Computed values

[DFT-r2SCAN] Co5Au in Cmmm: ΔHf = 0.08 eV per atom
[PET-OMat-S (machine-learned potential)] Fe2Li6CuAg in Cm: ΔHf = 0.09 eV per atom
[PET-MAD-S 1.6 (machine-learned potential)] ordered GaSb0.5PAs0.5 in Pmm2: ΔHf = -0.04 eV per atom
[PET-OMat-S (machine-learned potential)] Sb2Te3 in Fdd2 (remark: doubtful: it relaxed to a cell whose proportions differ from the given one's by over 8%): ΔHf = -0.05 eV per atom [observed: Sb2Te3 (rhombohedral, R-3m): formation enthalpy -56.5 kJ/mol (298 K)]
[DFT (LDA)] CsSrCaO6I in R3 (remark: doubtful: it includes the strain energy of another functional's geometry): ΔHf = -2.07 eV per atom
[PET-MAD-S 1.6 (machine-learned potential)] Ti7Bi in I4/mmm: ΔHf = -0.08 eV per atom
[DFT-r2SCAN] TaNbO5 in P4/nmm: ΔHf = -2.98 eV per atom
[TM] Cr4NiGaS8 in F-43m (remark: doubtful: it includes the strain energy of another functional's geometry): ΔHf = -0.76 eV per atom
[DFT-PBEsol] GaBiTa2O8 in Cm: ΔHf = -2.39 eV per atom
[RPA@r2SCAN] HfPSe in Immm (remark: doubtful: it includes the strain energy of another functional's geometry): ΔHf = -1.21 eV per atom
[PET-OMAD-S (machine-learned potential)] Al3PAs2 in P-3m1: ΔHf = -0.28 eV per atom
[DFT-HSE06] CuNiCl3I in P1 (remark: not the ground state; doubtful: it includes the strain energy of another functional's geometry): ΔHf = -0.65 eV per atom
[DFT-r2SCAN] Nb3Mo3GaGe in R3: ΔHf = -0.29 eV per atom
[PET-OMat-S (machine-learned potential)] Fe3Co2PtNi2 in Fmmm: ΔHf = -0.07 eV per atom
[PET-OMAD-S (machine-learned potential)] HgCd2Te3 in Imm2: ΔHf = -0.29 eV per atom
[PET-MAD-S 1.6+D3(BJ) (machine-learned potential)] C6Cl6 in P2_1/c: ΔHf = -0.16 eV per atom [observed: formation enthalpy -127.6 kJ/mol (298 K, quoted from CRC Handbook)]